Calculated properties

r²SCAN predicts that Zn3PbHg2S6 [P1] has a mean atomic volume of 24 Å³/atom.
PET-MAD-S 1.6 (machine-learned potential) predicts that Mo [Im-3m] (+2.4% uniaxial strain along [001]) has a mean atomic volume of 16 Å³/atom. When unstrained Mo (Im-3m) is measured, the volume is 15.59 Å³/atom (diffraction).